Simulation summary

Compound & Space group & Case & Functional & Remark & Result & measured \\
\hline
NbMn₂Te₆ & C2/m, No. 12 & - & HSE06 & - & net spin moment 0.67 Bohr magnetons per atom & - \\
Mn₃Co₄Ga & P4/mmm, No. 123 & - & MACE-MPA-0 (machine-learned potential) & - & c44 142.4 GPa; ν_VRH 0.264; longitudinal sound velocity v_l (polycrystalline) 6.183 km/s; speed of sound (shear waves, polycrystal) 3.500 km/s; θ_D^el 507.7 K & - \\
YOBr (yttrium oxybromide) & R-3m, No. 166 & constrained to the YOCl lattice & r2SCAN+D3(BJ) & - & bulk modulus B_0 84 GPa & - \\
F (fluorine) & I4/m, No. 87 & - & rev-vdW-DF2 & - & cell volume per atom 15.3 Å³ per atom & - \\
MnFeGe & P6₃/mmc, No. 194 & under 6 GPa pressure & PBEsol+DMFT & - & calculated electronic band gap 0.00 eV & - \\
Ge₄SSeTe₂ & I-42m, No. 121 & - & LDA & - & calculated electronic band gap 0.00 eV & - \\
Rb2KYF6 & Fm-3m & - & SevenNet-0 (machine-learned potential) & - & cell volume per atom 21.4 Å³ per atom & - \\
Fe₂Si (diiron silicide) & P-3m1, No. 164 & +0.8% [0001] uniaxial strain & PBEsol & - & strain averaged over the two transverse directions -0.181 % & - \\
C₆H₄S₄ & P-1, No. 2 & under 0.5 GPa pressure & MGGAC & - & direction-averaged hole mass m_h (harmonic mean) 2.295 m_e & - \\
Ta₂O₅ (tantalum pentoxide) & Cmmm, No. 65 & - & LDA & doubtful: it includes the strain energy of another functional's geometry & ΔE_f -3.17 eV/atom & Ta2O5 (phase not stated): formation enthalpy -488.8 kcal/mol (298 K, combustion calorimetry) \\
eta-AuSn₄ & Ccce, No. 68 & orthorhombic Aea2 starting geometry & r²SCAN & - & mass density 8.737 g/cm3; average nearest-neighbor distance ⟨d_NN⟩ 2.892 Å; lattice constant a 6.493 Å; length of lattice vector b 12.04 Å; c-axis lattice parameter 6.535 Å; minimum Au–neighbor distance d_min 2.892 Å & a = 6.547, b = 11.757, c = 6.496 Å (X-ray diffraction, on the paper's own axes); AuSn4 (Aea2): density 8.931 g/cm³ (297.8 K, specific gravity of alloy at this composition) \\
alpha-iron & - & -2.4% [111] uniaxial strain & LDA & - & cell volume per atom 10.4 Å³ per atom & unstrained Fe (Im-3m): volume 11.78 Å³/atom (298 K, diffraction) \\